[GGA-PBE] AgScSe2 (silver scandium selenide) (I41/amd, #141), -1% uniaxial strain along [110]: volume = 22.7 Å³ per atom
[GGA-PBE] ordered Ga1.5Al0.5O3 (R32, #155), R32 order with 50% unlike pairs: calculated band gap = 3.33 eV; vs lab value: Ga1.5Al0.5O3 (alloy, monoclinic beta, C2/m): band gap 5.15 eV (film, XPS energy loss onset)
[GGA-PBEsol] SrAl2HfO6 (P4/mmm): hole mass (harmonic mean over directions) = 1.785 m_e
[GGA-PBE] NaYZr2O6 (sodium yttrium zirconium oxide) (Amm2, #38), at 3 GPa: electron effective mass = 0.49 electron masses
[r²SCAN+rVV10] Ga5InN6 (gallium indium nitride) (P3m1, #156): calculated smallest direct gap = 1.172 eV
[PET-OMat-S (machine-learned potential)] NbTi3Si4 (niobium titanium silicide) (Pmmm, #47) (remark: without LO-TO splitting): highest zone-center phonon = 381 cm⁻¹
[rSCAN] GeHfSi3Ti3 (Pm, #6), +1.2% biaxial strain in the (010) plane: volume = 15.8 Å³ per atom
[revTPSS] Mg4TeSe3 (R3m): calculated band gap = 1.81 eV
[vdW-DF] AlB6P7 (Fmm2) (remark: doubtful: it includes the strain energy of another functional's geometry): formation energy = 0.00 eV per atom
[GGA-PBEsol] TiCo2Al (P4/mmm), +2% biaxial strain in the (001) plane: density of states within about 0.2 eV of the Fermi level = 0.711 states/eV per atom, mean Fermi velocity = 2.753 10⁵ m/s, largest spin moment on one atom = 0.000 μB; vs lab value: unstrained TiCo2Al (Fm-3m): ordered moment 0.35 μB (for Co)
[GGA-PBEsol] barium ditelluride (I4/mcm, #140), +2% biaxial strain in the (001) plane: calculated band gap = 0.37 eV
[GGA-PBEsol] aluminum iodide, ultrathin sheet, +1% biaxial strain in its plane: electron affinity = 3.80 eV
[EAM (force field)] intermetallic Co2NiAl (Pmmm, #47) (remark: doubtful: it relaxed to a cell whose proportions differ from the given one's by over 8%): bulk modulus = 108 GPa
[PW91] MgZn3O4 (Cm): volume = 12.3 Å³ per atom
[r²SCAN] TaNb2N3 (tantalum niobium nitride) (Cm, #8), -0.8% biaxial strain in the (001) plane: lattice constant a = 7.638 Å, lattice constant b = 2.925 Å, lattice constant c = 5.889 Å, density = 10.55 g/cm³, mean distance to the nearest neighbour = 2.212 Å, shortest distance from Nb to its first shell of neighbours = 2.209 Å
[GGA-PBEsol] HfTi6N7 (hafnium titanium nitride) (I4/mmm, #139), +2% biaxial strain in the (001) plane: volume = 10.0 Å³ per atom